When TaSi4C3Ge2 [P3m1] (P = 1 GPa) is calculated with LDA, the density of states within about 0.2 eV of the Fermi energy is 0.297 states/eV per atom. When A15 Mo3Al (under biaxial strain of -2.4% in the (001) plane) is calculated with r2SCAN, the cell volume per atom is 15 Å³/atom. We ran r2SCAN on HfTa2N3 [P-3m1] and found that its density of states within about 0.2 eV of the Fermi energy is 0.354 states/eV per atom. We ran rev-vdW-DF2 on WNbP2Br2 [P-6m2] (under biaxial strain of -1.6% in the (0001) plane) and found that its density of states within about 0.2 eV of the Fermi energy is 0.714 states/eV per atom, its ΔE vs. the undeformed cell is 5.414 meV atom⁻¹ and its average in-plane normal stress (+ tensile, − compressive) is -2.714 GPa. We ran PET-OMAD-S (machine-learned potential) on Ni2Al [P-3m1] (+1% biaxial strain in the (11-20) plane) and found that its cell volume per atom is 11 Å³/atom. When K3Sb2Cl9 [P321] (+3% biaxial strain in (0001), no Poisson relaxation) is calculated with HSE06@PBE, the theoretical VBM–CBM gap is 3.3 eV. We ran PBE+D3(BJ) on Ga2TeSe [P-6m2] (under biaxial strain of -2% in the (0001) plane) and found that its hole conductivity effective mass (directional harmonic mean) is 0.215 m_e, its ΔE vs. the undeformed cell is 7.215 meV atom⁻¹ and its average in-plane normal stress (+ tensile, − compressive) is -2.087 GPa. When Mg2VP2O9 [I4cm] is calculated with PBE+U, the cell volume per atom is 13 Å³/atom. We ran PBEsol on YAl2Si2 [P-3m1] (P = 6 GPa) and found that its unit cell dimension a is 4.088 angstrom, its unit cell dimension c is 6.361 angstrom, its density is 3.590 g/cm³, its mean nearest-neighbour distance is 2.530 angstrom, its d_min(Al–first shell) is 2.447 angstrom and its distance from aluminum to the furthest atom in its first coordination sphere is 2.482 angstrom. As measured, YAl2Si2 (P-3m1) at ambient pressure has a = 4.195, c = 6.581 Å (diffraction). We ran PBEsol on HfZr3O8 [I-42m] (remark: doubtful) and found that its hole conductivity effective mass (directional harmonic mean) is 1.616 m_e. We ran PBE on PbCdSSe [Pmm2] and found that its theoretical VBM–CBM gap is 0.0 eV. When AlB3N2As2 [P3m1] is calculated with r2SCAN+rVV10, the density is 4.112 g/cm³, the mean nearest-neighbour distance is 1.870 angstrom, the unit cell dimension a is 3.100 angstrom, the unit cell dimension c is 11.51 angstrom and the mean Al-site bond distance (CN = 3) is 1.814 angstrom. When MgLuIn3Ga3 [P-4m2] is calculated with PET-OMat-S (machine-learned potential), the isotropic shear modulus μ (Hill approximation) is 13.30 GPa, the Young's modulus (Voigt–Reuss–Hill average) is 36.79 GPa, the stiffness matrix element C11 is 79.30 GPa, the stiffness matrix element C12 is 44.86 GPa, the stiffness matrix element C13 is 38.03 GPa and the stiffness matrix element C33 is 75.13 GPa. We ran PBEsol on Ru4CoPtNi2 [P4/mmm] and found that its cell volume per atom is 12 Å³/atom. When a 2D sheet of Bi2Sb4Te9 is calculated with r2SCAN, the E_vac − E_VBM is 5.2 eV. We ran HSE06@PBE on B1 rubidium chloride and found that its theoretical VBM–CBM gap is 6.3 eV. Experiment gives RbCl (Fm-3m) a band gap of 8.29 eV. When Au [Fm-3m] is calculated with RPBE, the density of states within about 0.2 eV of the Fermi energy is 0.297 states/eV per atom, the Fermi-surface average of vF is 13.16 10⁵ m/s, the isotropic shear modulus μ (Hill approximation) is 15.76 GPa, the Young's modulus (Voigt–Reuss–Hill average) is 45.33 GPa, the stiffness matrix element C11 is 134.2 GPa and the stiffness matrix element C12 is 115.1 GPa. When it is measured, the shear modulus is 28 GPa (hard), the Young's modulus is 81 GPa (fcc, 293 K), the C11 is 186 GPa (fcc) and the C12 is 163.8 GPa (fcc, single crystal, 298 K). When NaZn2Ge2 [I4/mmm] (+1% uniaxial strain parallel to [001]) is calculated with PBEsol, the lowest zone-center optical phonon frequency (negative if imaginary) is 53.39 cm^-1. When Ag2VO2F [P-1] is calculated with r2SCAN, the maximum local spin moment is 1.790 Bohr magnetons. When Ge7Si5 [Cm] is calculated with r2SCAN, the unit cell dimension a is 17.15 angstrom, the unit-cell parameter b is 3.937 angstrom, the unit cell dimension c is 7.876 angstrom, the density is 4.163 g/cm³, the mean nearest-neighbour distance is 2.388 angstrom and the lattice angle β of the conventional cell is 103.3 deg. When Ba2ZrTiO6 [Pmm2] is calculated with PBE (remark: doubtful), the hole conductivity effective mass (directional harmonic mean) is 1.375 m_e. When Mo4SSe7 [Pm] is calculated with GFN1-xTB (tight binding) (remark: doubtful: it relaxed to a cell whose proportions differ from the given one's by over 8%), the theoretical minimum vertical band gap is 1.083 eV. When Sc5AlN6 [C2/m] is calculated with PBE (remark: doubtful: the gap is so narrow that the bands may be inverted), the hole conductivity effective mass (directional harmonic mean) is 0.336 m_e. When tetragonal potassium hexachlorostannate is calculated with HSE06@PBE, the theoretical minimum vertical band gap is 3.998 eV.